GW (G0W0 from PBE) run on 2H-tungsten(IV) selenide (remark: doubtful) finished: computed minimum vertical band gap = 2.182 eV; vs observed: smallest direct gap 1.62 eV (300 K, piezoreflectance)
DFT-PBEsol run on MnCoSSe [R3m] finished: mean atomic volume = 14.5 Å³ per atom
DFT-PBE run on aluminum indium nitride Al2InN3 [I4/mmm] finished: formation enthalpy = -0.48 eV atom⁻¹
WC run on molybdenum(IV) sulfide (MoS2), free-standing 2D crystal, under an in-plane biaxial strain of +2.4% finished: electron affinity = 4.59 eV
DFT-PBE run on CaGaAl2As [P3m1], -2% uniaxial strain along [0001] finished: mean atomic volume = 22.2 Å³ per atom
DFT-PBEsol run on geikielite (magnesium metatitanate) [R-3] finished: lowest ω_opt(Γ) (< 0 if imaginary) = 223.7 cm^-1
PET-OMat-S (machine-learned potential) run on HfNi2Si2 [I4/mmm], at 3 GPa finished: mean atomic volume = 13.3 Å³ per atom
DFT-PBEsol run on manganese thallium sulfide Mn2TlS2 [I4/mmm] finished: total magnetic moment per atom = 0.27 μ_B/atom
DFT-PBE run on Zn2SSe [R3m], +1.6% [0001] uniaxial strain, lateral dimensions fixed finished: computed minimum vertical band gap = 1.437 eV
DFT (r2SCAN) run on intermetallic Ni5Ga2Al3 [P4/mmm] finished: density of states N(E) averaged over approximately EF ± 0.2 eV = 0.404 states/eV per atom
DFT-PBEsol run on SrHfC3N6 [R3], +0.75% shear strain between [0001] and [1-100] finished: computed Eg = 3.56 eV
DFT-PBEsol run on Al5BN3P3 [Cm], at 6 GPa finished: computed Eg = 0.00 eV
rigid-ion Morse (force field) run on barium calcium titanium oxide BaCaTi2O6 [P4mm], under biaxial strain of -1% in the (001) plane (remark: doubtful: it relaxed to a cell whose proportions differ from the given one's by over 8%) finished: strain energy = 1.962 meV/atom, average in-plane stress (tensile positive) = -2.634 GPa
vdW-DF-cx run on hexagonal NiSe [P63/mmc], +1% biaxial strain in the (11-20) plane finished: density of states N(E) averaged over approximately EF ± 0.2 eV = 0.674 states/eV per atom, strain energy = 1.161 meV/atom, average in-plane stress (tensile positive) = 1.152 GPa
PET-OMAD-S+D3(BJ) (machine-learned potential) run on zinc germanium dinitride (ZnGeN2) [R3m], -2% uniaxial strain parallel to [0001] finished: mean atomic volume = 11.1 Å³ per atom; vs observed: unstrained ZnGeN2 (Pna21): volume 11.40 Å³/atom (diffraction)
DFT (r2SCAN) run on B33 HfNi [Cmcm] finished: mean atomic volume = 15.9 Å³ per atom
WC run on SiGe [P-3m1], biaxially strained by +2.4% in the (0001) plane, cell otherwise fixed finished: computed Eg = 0.00 eV; vs observed: Si0.5Ge0.5 (alloy, amorphous): optical gap 1.43 eV (film, hydrogenated a-Si,Ge:H, about 50 at.% Ge, magnetron sputtered, Tauc plot)
DFT-PBE run on copper bismuth sulfide Cu2BiS3 [P2_1/c] (remark: doubtful: it includes the strain energy of another functional's geometry) finished: formation enthalpy = -0.21 eV atom⁻¹
r2SCAN0 run on nickel thiophosphate (NiPS3) [C2/m], under biaxial strain of +1.5% in the (001) plane finished: computed Eg = 4.05 eV; vs observed: unstrained NiPS3 (monoclinic, C2/m): band gap 1.6 eV (approximate)
PBE+rVV10L run on cubic lead titanium oxide, input space group Pmmm, No. 47 finished: mean atomic volume = 12.3 Å³ per atom; vs observed: PbTiO3 (P4mm): volume 12.68 Å³/atom (298 K, diffraction)
DFT (r2SCAN) run on indium aluminum oxide InAlO3 [Pm-3m], at 2 GPa finished: density of states N(E) averaged over approximately EF ± 0.2 eV = 0.157 states/eV per atom
DFT-PBE run on stannous oxide (SnO), free-standing 2D crystal finished: electron affinity = 3.22 eV
PBEsol+D3(BJ) run on potassium zinc lanthanum hydride KZnLaH6 [P3m1], [0001]–[1-100] shear strain: +3% finished: computed Eg = 1.33 eV
PET-MAD-S 1.6 (machine-learned potential) run on rhenium molybdenum tungsten sulfide ReMoWS9 [P3m1] finished: mean atomic volume = 26.3 Å³ per atom